Cl2 I1 K1 (space group P4/mmm) | r²SCAN+rVV10 | lowest optical vibration at Γ 59 cm⁻¹ | highest vibration at Γ, with the longitudinal shift 280 cm⁻¹
Cl60 Co8 S9 (space group P3) | time-dependent r²SCAN | main peak of electron energy loss by TDDFT 22.2 eV
K2AlBiH2 (space group Imm2) | r²SCAN | net moment 0.00 μB/atom
V2O5 (vanadium oxide) (space group P-4m2) | r²SCAN | net moment 0.00 μB/atom
O5 Te1 W1 (space group Cc) | r²SCAN+rVV10 | net moment 0.00 μB/atom
Li6UO6 (space group R-3m) | r²SCAN | volume 11.4 Å³/atom; vs experiment: volume 11.35 Å³/atom (diffraction)
Y2Mo3Si4 (yttrium molybdenum silicide) (space group P2_1/c) | r²SCAN | energy of formation -0.69 eV/atom
chalcopyrite MgGeP2 | r²SCAN | calculated Kane energy of the transition across the least direct gap 0.00 eV | calculated height of the onset of absorption above the band gap 0.67 eV